DFT results

DFT-PBEsol run on HgZn5S3Se3 [Pmm2], neutral Se vacancy (site 1 of 3), 24-atom cell, from the pure elements finished: energy of formation = 1.79 eV
DFT-PBEsol run on diyttrium carbide (Y2C) [Fd-3m], (001) surface plane, thickness t = 5.1 Å finished: workfunction = 2.85 eV [expt.: Y2C (R-3m): work function = 2.9 eV (polycrystal, photoelectron spectroscopy)]
DFT (r2SCAN) run on TiIr3O8 [R-3], O-site Cl (Cl(O)) (next to 3 Ir), 1 of 16 replaced finished: ΔE_sub = 2.87 eV
PET-MAD-S 1.6+D3(BJ) (machine-learned potential) run on ordered Cd0.6Zn0.4S0.4Te0.6 [R3m] finished: shear modulus (VRH average) = 12.59 GPa, VRH Young's modulus = 34.81 GPa, C11 = 72.16 GPa, C12 = 36.03 GPa, C13 = 34.04 GPa, C33 = 91.97 GPa